Calculated properties

Crystal & Space group & Case & Method & Remark & Result & observed \\
\hline
YbCuAs$_2$(100) & P4/nmm & 5.8 Å slab & PET-OMat-S (machine-learned potential) & - & surface energy per unit area 1.15 J m-2 & - \\
ordered ScSe$_{0.2}$S$_{0.8}$ & R-3m & Te atom occupying a Se lattice site, 1 out of 4 & BEEF-vdW & - & DOS near E$_F$ (about ±0.4 eV) 0.573 states/eV per atom & - \\
Pb$_2$CdSe$_2$Te(010) & Immm & 9.1 Å slab & MS-B86bl & - & conduction band minimum below the vacuum level 3.80 eV & - \\
Fe5Zn & Cmmm & (010) surface, 5.9 Å film & MS-PBEl & - & work function φ 4.57 eV & - \\
SrLaSi4 & I-4m2 & Ta substituting for Sr, 1 in 9 & PBEsol & - & energy of substitution 3.10 eV & - \\
ScTeSe & Cmcm & (010) surface, 14.5 Å film & SOGGA & - & DOS near E$_F$ (about ±0.2 eV) 0.789 states/eV per atom & - \\
NbTi$_2$SiC$_4$ & Pm & - & r2SCAN+SOC & doubtful: the cells may differ in a second way, such as a distortion that only some of them made, so their differences needn't come from the stated change & DOS near E$_F$ (about ±0.4 eV) 0.361 states/eV per atom & - \\
Pt$_2$CuAl$_3$ & P-4m2 & Sn atom occupying an Al lattice site (next to 4 Pt), 1 out of 12 & HSE06 & doubtful: it includes the strain energy of another functional's geometry & energy of substitution 0.91 eV & - \\
Zr$_3$Ni$_4$Bi$_2$Sb$_2$ & Fmm2 & vanadium atom occupying a Zr lattice site (site 2 of 2), 1 out of 9 & PBEsol & - & energy of substitution 2.29 eV & - \\
AgCu(001) & Cmmm & 12.4 Å slab & LDA & - & DOS near E$_F$ (about ±0.2 eV) 0.291 states/eV per atom & - \\
Ni$_5$GeS$_2$ & I4/mmm & O atom occupying a S lattice site, 1 out of 8 & rVV10 & - & DOS near E$_F$ (about ±0.4 eV) 0.677 states/eV per atom; electron spin polarization in an energy window around E$_F$ -0.27 %; maximum local spin moment 0.195 μB & - \\
YB4 & P4/mbm & V substituting for Y, 1 in 8 & PBEsol & doubtful: the result may have an error that comes from the set-up or the analysis & average distance from the impurity site to the 18 nearest atoms 2.811 Å & - \\
Rb3Cd2Cl7 & I4/mmm & - & LDA & - & heat of formation -1.81 eV per atom & - \\
trigonal B2BaBe2F2O6Zn & P-3 & - & HSE06 & - & calculated width of the largest electronic gap close to E$_F$ 7.266 eV; calculated HOMO-LUMO gap 7.266 eV & - \\
Sc$_2$SSe$_2$ & Immm & As atom occupying a Se lattice site, 10% As substitution & r2SCAN+rVV10 & - & net magnetic moment of the simulation cell (spin only) 0.993 μB; maximum local spin moment 0.402 μB & - \\
ScMnRh$_2$ & P4/mmm & - & PBEsol+DMFT & - & largest persistent d-electron local moment in the paramagnet 3.942 μB; largest instantaneous d-electron local moment 4.048 μB & - \\
Ca$_2$Pt$_4$ZnSi$_3$ & P-4m2 & Ag atom occupying a Pt lattice site (site 2 of 3), 1 out of 16 & SOGGA & - & DOS near E$_F$ (about ±0.4 eV) 0.494 states/eV per atom & - \\
CoPtSi & F-43m & neutral Si-on-Pt antisite, 24-atom cell & r2SCAN & - & average outward displacement of the defect's nearest neighbors 0.055 Å; maximum change in position of a host atom 0.101 Å & - \\
La$_2$YIn$_3$Te$_6$(010) & C2/m & 13.3 Å slab & BEEF-vdW & - & E$_{vac}$ − E$_{VBM}$ 4.03 eV & - \\
Ta$_2$NbWS$_8$ & P3m1 & neutral S vacancy (site 8 of 8), 48-site supercell & LDA & doubtful: the cells may differ in a second way, such as a distortion that only some of them made, so their differences needn't come from the stated change & DOS near E$_F$ (about ±0.4 eV) 0.542 states/eV per atom & - \\
MgPtPdAl & F-43m & - & PBEsol & - & elastic stiffness c44 81.74 GPa; Poisson's ratio (Hill) 0.395 & - \\
ordered InSe$_{0.75}$S$_{0.25}$ & Pm & two-dimensional (2D) nanosheet, 2L & r2SCAN+rVV10 & doubtful & conduction band minimum below the vacuum level 4.54 eV & - \\
Hf$_2$TiS$_2$Se$_4$ & P3m1 & neutral S antisite on the Se site (site 1 of 4), 36-atom supercell, referenced to the pure elements & TPSS & doubtful: it includes the strain energy of another functional's geometry & formation energy -0.20 eV & - \\
dihafnium selenide & - & film with its surfaces parallel to the (0001) planes, ≈12 Å thick, Hf → Sn substitution at the outermost Hf sites & PBEsol & - & DOS near E$_F$ (about ±0.2 eV) 0.426 states/eV per atom & - \\
SrAg$_2$InGa(010) & Imm2 & 6.7 Å slab & rMS-RPBEl & - & work function φ 3.56 eV & - \\
GaAlBN$_3$ & P2$_1$ & Zn atom occupying a B lattice site, 1 out of 6 & r2SCAN & - & net magnetic moment of the simulation cell (spin only) 0.929 μB; maximum local spin moment 0.152 μB & - \\
ceria (cerium dioxide) & Fm-3m & (111) face, 9.3 Å slab & PBEsol & - & calculated minimum direct band gap 2.010 eV & bulk CeO2 (cubic fluorite, Fm-3m): smallest direct gap 3.27 eV (powder, UV-vis absorption) \\
La2IrPt3Ga4 & C222 & Pb substituting for Ga (site 2 of 3), 1 in 12 & MS-B86bl & doubtful: it includes the strain energy of another functional's geometry & energy of substitution 1.28 eV & - \\
KAg$_2$PSe$_4$(100) & I-42m & 13.7 Å slab & HISS & - & calculated electronic band gap 2.24 eV & - \\
TiPt$_2$CuAl$_2$(110) & P2/m & 11.3 Å slab & PBEsol & - & surface energy per unit area 0.90 J m-2 & - \\
BaMgAu2Zn2 & P-3m1 & - & HSE06 & - & calculated electronic band gap 0.00 eV & - \\
Sc$_6$AlSn & P4/mmm & Cd atom occupying a Sn lattice site, 1 out of 4 & r2SCAN & - & DOS near E$_F$ (about ±0.4 eV) 1.377 states/eV per atom & - \\